{"formula": "ScLu3O6", "sg": "#148", "xc": "RS-DDH", "computed VBM–CBM gap [eV]": 6.49}
{"formula": "Cd3SeTe2", "sg": "#164", "xc": "PET-OMat-S (machine-learned potential)", "remark": "without LO-TO splitting", "highest phonon wavenumber at q = 0 (without LO–TO splitting) [cm^-1]": 125}
{"formula": "HfCs2ClBr5", "sg": "#107", "xc": "DFT-HSE06", "E_f [eV per atom]": -1.95}
{"formula": "bromoform (CHBr3)", "sg": "#173", "xc": "r²SCAN+D3(BJ)", "remark": "without LO-TO splitting", "highest phonon wavenumber at q = 0 (without LO–TO splitting) [cm^-1]": 3157}
{"formula": "D03 triiron aluminide", "case": "(111) biaxial strain, ε = +1%", "xc": "PET-OMat-S (machine-learned potential)", "mean atomic volume [Å^3/atom]": 11.9}
{"formula": "ZnHg2CdS4", "sg": "#156", "xc": "HSE03", "mean atomic volume [Å^3/atom]": 24.5}
{"formula": "Sn2Au3Co3", "sg": "#6", "case": "uniaxial strain ε = -2% along [010]", "xc": "PBEsol+DMFT", "computed VBM–CBM gap [eV]": 0.00}
{"formula": "AlGa3AsSb3", "sg": "#160", "xc": "DFT-r2SCAN", "density of electronic states g(E) within roughly 0.2 eV on either side of the Fermi level [states/eV per atom]": 0.026}
{"formula": "Cd5Li4", "sg": "I4/mmm", "case": "on the lattice of Au5Li4", "xc": "DFT-r2SCAN", "mean nearest-neighbour distance [Å]": 2.786, "Cd-site bond length averaged over the 12 nearest neighbours [Å]": 2.843}
{"formula": "Cd3Hg2Te5", "sg": "#160", "case": "(11-20) biaxial strain, ε = -1%", "xc": "SOGGA", "remark": "doubtful: the gap is so narrow that the bands may be crossed or inverted", "computed min. direct gap [eV]": 0.038}
{"formula": "InYPo2", "sg": "R-3m", "xc": "DFT-PBEsol", "single-crystal elastic constant C33 [GPa]": 58.05, "single-crystal elastic constant C44 [GPa]": 32.12, "ν (Hill average)": 0.245, "aggregate compressional wave velocity VP [km s⁻¹]": 2.819, "isotropic aggregate VS [km s⁻¹]": 1.637, "θD from elastic constants [K]": 166.8}
{"formula": "WY6S12", "sg": "#148", "xc": "DFT-r2SCAN", "E_f [eV per atom]": -1.93}
{"formula": "cadmium orthogermanate", "sg": "#139", "xc": "DFT-r2SCAN", "median energy of optical transitions [eV]": 8.470}
{"formula": "TaWMo2C4", "sg": "P3m1", "xc": "DFT (LDA)", "mean atomic volume [Å^3/atom]": 10.2}
{"formula": "Ga5N2P2As", "sg": "#5", "case": "C2-ordered", "xc": "PET-OMat-S+D3(BJ) (machine-learned potential)", "E_f [eV per atom]": -0.28}
{"formula": "Au2HgMg3", "sg": "#123", "xc": "DFT-r2SCAN", "computed VBM–CBM gap [eV]": 0.00}
{"formula": "PbRb2Te2", "sg": "#72", "xc": "AM05", "hole effective mass mh* harmonically averaged over directions [m0]": 1.637}
{"formula": "NaCs2P", "sg": "#194", "xc": "BLYP+D3(BJ)", "computed VBM–CBM gap [eV]": 0.71}
{"formula": "FeV5", "sg": "#65", "xc": "DFT-r2SCAN", "density ρ [g/cc]": 6.856, "mean nearest-neighbour distance [Å]": 2.490, "cell length a [Å]": 4.192, "cell parameter along the b axis [Å]": 12.34, "length of lattice vector c [Å]": 2.908, "V-site bond length averaged over the 12 nearest neighbours [Å]": 2.662}
{"formula": "BaIn", "sg": "P-1", "xc": "DFT-HSE06", "density of electronic states g(E) within roughly 0.2 eV on either side of the Fermi level [states/eV per atom]": 0.504}
{"formula": "IrBaK2O4", "sg": "#119", "case": "(001) in-plane biaxial strain of +2%, no out-of-plane cell relaxation", "xc": "AK13", "largest atomic spin magnetic moment [Bohr magnetons]": 1.753}
{"formula": "Sn4Ti6Zr", "sg": "#166", "xc": "PET-MAD-S 1.6 (machine-learned potential)", "frequency of the lowest Γ-point optical mode (negative values denote imaginary frequencies) [cm^-1]": 66.67}
{"formula": "α-oxygen (O)", "case": "uniaxial strain ε = +2% along [010]", "xc": "HSE06+D3", "remark": "doubtful: a reported test of magnetic order or of stability may not show what is said of it", "net spin moment [μ_B/atom]": 1.00}
{"formula": "SnAuZr", "sg": "#186", "xc": "DFT-r2SCAN", "E_f [eV per atom]": -0.49}
{"formula": "Mn2Pt3Co4", "sg": "#12", "case": "(001) biaxial strain, ε = -2.4%", "xc": "DFT-r2SCAN", "net spin moment [μ_B/atom]": 1.81}
{"formula": "Ni2FePt2Si2", "sg": "#12", "case": "spin spiral with a rotation angle of 120°", "xc": "DFT (LDA)", "remark": "doubtful", "ΔE vs. the FM-start solution [meV per Fe atom]": 19.90}
{"formula": "AlCuNi2", "sg": "#123", "xc": "RPA@PBEsol", "remark": "doubtful: it includes the strain energy of another functional's geometry", "E_f [eV per atom]": -0.36, "measured": "AlCuNi2 (alloy, Pm-3m): formation enthalpy = -0.4032 eV/atom (high-temperature direct reaction calorimetry)"}
{"formula": "ZrHf5Sc2N8", "sg": "#139", "case": "6 GPa", "xc": "DFT-r2SCAN", "change in cell volume [%]": -2.114}
{"formula": "LaCrC2", "sg": "Amm2", "case": "at 2 GPa", "xc": "OFR2", "density of electronic states g(E) within roughly 0.2 eV on either side of the Fermi level [states/eV per atom]": 0.358, "⟨vF⟩ [10⁵ m/s]": 3.270, "spin polarisation of the electronic states near the Fermi level [%]": 25.89, "largest atomic spin magnetic moment [Bohr magnetons]": 1.833}
{"formula": "wurtzite zinc polonide", "case": "(0001) biaxial strain, ε = +1%", "xc": "BLYP", "mean atomic volume [Å^3/atom]": 35.8, "measured": "unstrained ZnPo (F-43m): volume = 31.39 Å³/atom (diffraction)"}
{"formula": "Sn4S2OSe3Te2", "sg": "#6", "xc": "r²SCAN+rVV10", "density of electronic states g(E) within roughly 0.4 eV on either side of the Fermi level [states/eV per atom]": 0.213}
{"formula": "SbN9", "sg": "#148", "case": "2 GPa", "xc": "GW (G₀W₀@HSE06)", "computed min. direct gap [eV]": 4.858, "median energy of optical transitions [eV]": 8.039}